When hexagonal zinc(II) selenide (-1.2% biaxial strain in the (10-10) plane) is calculated with Stillinger-Weber (force field), the strain-induced change in total energy is 2.181 meV per atom and the avg. in-plane stress (+ = tension) is -1.300 GPa.
We ran GGA-PBEsol on a 2D sheet of germanium monoselenide (+3% uniaxial strain along a shortest lattice vector) and found that its unit-cell edge length a is 4.060 Å, its unit cell dimension b is 3.975 Å, its average nearest-neighbor distance is 2.497 Å, its separation of the outermost nuclei along the surface normal is 2.651 Å, its min. Se–1NN distance is 2.497 Å and its maximum first-shell Se–neighbour separation r_max is 2.710 Å.
When PbSi5C6 (P3m1, no. 156) (-1.6% biaxial strain in the (10-10) plane) is calculated with GGA-PBEsol, the length of lattice vector c is 15.50 Å, the crystal density is 5.200 g/cm³, the average nearest-neighbor distance is 1.881 Å, the min. C–1NN distance is 1.809 Å, the maximum first-shell C–neighbour separation r_max is 1.932 Å and the perpendicular strain ε⊥ along the (10-10) normal is 0.667 %.
When sarcopside-type Ni3P2O8 is calculated with mBJ, the magnetic moment is 0.46 Bohr magnetons per atom.
We ran GGA-PBE on YPdCd (F-43m) (remark: without LO-TO splitting) and found that its highest optical phonon frequency at Γ is 142 cm⁻¹.
When B5P3As2 (R3m) (+3% biaxial strain in the (0001) plane) is calculated with MACE-MPA-0 (machine-learned potential), the atomic volume is 13.1 A^3/atom.
We ran PET-OMat-S (machine-learned potential) on rutile (titania) (-3% biaxial strain in the (001) plane) and found that its atomic volume is 10.3 A^3/atom. When unstrained TiO2 (P42/mnm) is measured, the volume is 10.41 Å³/atom (diffraction).
When InBP2 (R3m, no. 160) (+2% biaxial strain in the (0001) plane) is calculated with GGA-PBE (remark: doubtful: the gap is so narrow that the bands may be crossed or inverted), the computed energy gap is 0.07 eV.